First-principles data

1. CsCl-type TiRu, at 6 GPa: DFT (PBE) N(E) within ~0.2 eV of E_F 0.256 states/eV per atom, mean magnitude of the group velocity on the Fermi surface 7.291 10⁵ m/s
2. GeOSe in No. 198: SevenNet-l3i5 (machine-learned potential) lowest zone-center optical phonon frequency (negative if imaginary) -91.98 1/cm
3. CrOsO6 in No. 127, -1% biaxial strain in the (001) plane: PET-OMat-S (machine-learned potential) E(ε) − E(0) 1.143 meV per atom, average in-plane normal stress (+ tensile, − compressive) -1.518 GPa
4. Ca2TiMoO6 in No. 225: DFT (PBE) heat of formation -2.72 eV/atom
5. gahnite (ZnAl2O4), -1.5% biaxial strain in the (001) plane: DFT (PBE) (remark: doubtful) orientationally averaged effective hole mass (harmonic average) 0.897 m₀
6. Ga2Cu in P-3m1, on the lattice of Al2Cu: RPBE N(E) within ~0.2 eV of E_F 0.277 states/eV per atom, mean magnitude of the group velocity on the Fermi surface 10.26 10⁵ m/s
7. Ge3SSe2 in I4/mmm: optB88-vdW calculated VBM–CBM gap 0.22 eV
8. Zr3NiSi4 in No. 6: MACE-MPA-0 (machine-learned potential) lowest zone-center optical phonon frequency (negative if imaginary) 99.10 1/cm
9. Ba4ScSbTa2O12 in No. 123, -2% uniaxial strain along [110]: r2SCAN meta-GGA N(E) within ~0.4 eV of E_F 0.132 states/eV per atom
10. rock-salt ZrN: DFT (PBE) V/N 12.3 A^3/atom [measured: volume = 11.99 Å³/atom (diffraction)]
11. Fe3Pd in No. 187: PET-OMat-S (machine-learned potential) bulk elastic modulus 158 GPa
12. rock-salt ZnO in No. 225: DFT (PBEsol) G_Hill 69.22 GPa, Young's modulus (Voigt–Reuss–Hill average) 184.9 GPa, polycrystalline transverse sound velocity 3.162 km s⁻¹, θ_D from the mean sound velocity 494.3 K [measured: ZnO (P63mc): shear modulus = 44.2 GPa; ZnO (ZnO structure, P63mc): transverse speed of sound = 2.8 km/s (polycrystal); ZnO (hexagonal, P63mc): Young's modulus = 122 GPa (polycrystal, 293 K); ZnO (wurtzite, P63mc): Debye temperature = 416 K (calorimetric, low-temperature limit)]
13. RhCuAl2 in P4/mmm: PET-OMat-S (machine-learned potential) stiffness matrix element C44 98.02 GPa
14. B2 CoFe in No. 221: DFT (PBE) net magnetization 2.28 μB/atom [measured: saturation moment per atom = 2.4 μB (nearly complete atomic order)]
15. In2BP2As in No. 44: DFT (PBEsol) V/N 20.8 A^3/atom
16. SrMn2As2 in No. 164, -2% biaxial strain in the (0001) plane: DFT-LDA (remark: not the ground state) net magnetization 0.79 μB/atom
17. Ti2Sn in P63/mmc, at 2.5 GPa: DFT (PBEsol) (remark: doubtful) N(E) within ~0.2 eV of E_F 0.532 states/eV per atom
18. pyrite-type ZnS2: PET-MAD-S 1.6 (machine-learned potential) (remark: without LO-TO splitting) ω_max(Γ) 504 1/cm
19. Ga5P2As3 in No. 160: DFT (PBEsol) orientationally averaged effective hole mass (harmonic average) 0.130 m₀
20. Na3Cl2Br in I4/mmm: GW (G0W0 from PBE) calculated VBM–CBM gap 7.47 eV
21. AgBiO2 in No. 166: DFT (PBE) calculated minimum direct band gap 2.053 eV
22. HfMoN2 in No. 123: MACE-MPA-0 (machine-learned potential) V/N 11.1 A^3/atom
23. Mo2HfCN2 in I4/mmm: SevenNet-l3i5 (machine-learned potential) lowest zone-center optical phonon frequency (negative if imaginary) -244.2 1/cm
24. Ti3PtGe4 in No. 6: DFT (PBEsol) heat of formation -0.53 eV/atom